DFT results

formula & space group & system & experiment & functional & remark & heat of formation [eV per atom] \\
\hline
Nb2As3P & C2/m & - & - & MACE-MPA-0 (machine-learned potential) & - & -0.57 \\
Y2AlGaO6 & R-3 & - & - & r2SCAN meta-GGA & doubtful: it includes the strain energy of another functional's geometry & -3.32 \\
monoclinic AlB$_6$InP$_4$Sb$_4$ & No. 8 & - & - & GGA-PBE & - & 0.17 \\
trigonal AsIn$_3$Sb$_2$ & No. 156 & - & - & SevenNet-l3i5 (machine-learned potential) & - & -0.14 \\
orthorhombic BaBr$_3$Fe$_4$P$_3$Sr & No. 38 & - & - & GGA-PBEsol & - & -0.65 \\
cubic Br$_8$CdNa$_6$ & No. 225 & - & - & r2SCAN+D3(BJ) & doubtful: it includes the strain energy of another functional's geometry & -1.82 \\
triclinic Cd$_3$K$_4$O$_6$Zn & No. 1 & - & - & GGA-PBEsol & - & -1.23 \\
zinc-blende CdSe & No. 216 & - & CdSe (hexagonal, P63mc): formation enthalpy -136 kJ/mol & GGA-PBEsol & - & -0.56 \\
trigonal S$_4$Se$_2$Sn$_3$ & No. 156 & - & - & MACE-MPA-0 (machine-learned potential) & doubtful: it includes the strain energy of another functional's geometry & -0.35 \\
monoclinic SSeSn$_2$ & No. 11 & two-dimensional crystal, 1 layer & - & rev-vdW-DF2 & - & -0.47 \\
monoclinic MnSi$_4$Ta & No. 12 & - & - & GGA-PBEsol & doubtful: it includes the strain energy of another functional's geometry & -0.38 \\
tetragonal LaNi$_2$Si$_2$ & No. 139 & - & - & SevenNet-0 (machine-learned potential) & - & -0.81 \\
L10 CoNi & - & - & - & GGA-PBEsol & - & 0.01 \\
rhombohedral N$_2$SiZn & No. 160 & - & - & PW91 & doubtful: it includes the strain energy of another functional's geometry & -0.65 \\
monoclinic BiSbSeTe$_2$ & No. 6 & two-dimensional crystal, 1 layer & - & r2SCAN meta-GGA & doubtful: it includes the strain energy of another functional's geometry & -0.23 \\
orthorhombic Ge$_2$PbSi & No. 31 & - & - & GGA-PBE & - & 0.18 \\
tetragonal CoHfNiSi$_2$ & No. 129 & - & - & r2SCAN meta-GGA & - & -0.75 \\
monoclinic SeTe$_7$W$_4$ & No. 6 & - & - & DFT-LDA & doubtful: it includes the strain energy of another functional's geometry & -0.06 \\
rhombohedral SSb$_2$Te$_2$ & No. 160 & two-dimensional crystal, 1 layer & - & PBE+D3 & doubtful: it includes the strain energy of another functional's geometry & -0.07 \\
cubic PtRh$_3$ & No. 221 & - & - & PET-OMat-S (machine-learned potential) & - & -0.02 \\
rhombohedral Cd$_3$Hg$_2$Se$_2$Te$_3$ & No. 160 & - & - & PET-OMat-S (machine-learned potential) & - & -0.36 \\
NaLiTaNbS6 & R3 & - & - & AM05 & - & -1.09 \\
orthorhombic AuSn$_2$ & No. 61 & - & formation enthalpy -10.14 kcal/mol (298.15 K) & GGA-PBE & doubtful: it includes the strain energy of another functional's geometry & -0.10 \\
Mo3ReS8 & Pmm2 & - & - & PBE+D3(BJ) & - & -0.87 \\
orthorhombic AlBP$_2$ & No. 44 & - & - & r2SCAN meta-GGA & doubtful: it includes the strain energy of another functional's geometry & -0.13 \\
cubic B$_3$GaP$_4$ & No. 215 & - & - & MACE-MPA-0 (machine-learned potential) & - & -0.20 \\
orthorhombic B$_3$Mo$_3$Ni & No. 63 & - & - & MACE-MPA-0 (machine-learned potential) & - & -0.50 \\
orthorhombic FeSb$_2$ & No. 58 & - & formation enthalpy -15.1 kJ/mol (298 K) & DFT-LDA & - & -0.02 \\
argutite (GeO$_2$) & - & - & formation enthalpy -2.004 eV/atom (298.15 K) & GGA-PBE & - & -1.60 \\
rhombohedral BiSbSnTe$_4$ & No. 160 & - & - & DFT-LDA & doubtful: it includes the strain energy of another functional's geometry & -0.21 \\
monoclinic O$_3$SnZn & No. 12 & - & - & MACE-MPA-0+D3(BJ) (machine-learned potential) & - & -1.75 \\
orthorhombic AsPTa$_2$ & No. 44 & - & - & MACE-MPA-0 (machine-learned potential) & - & -0.68 \\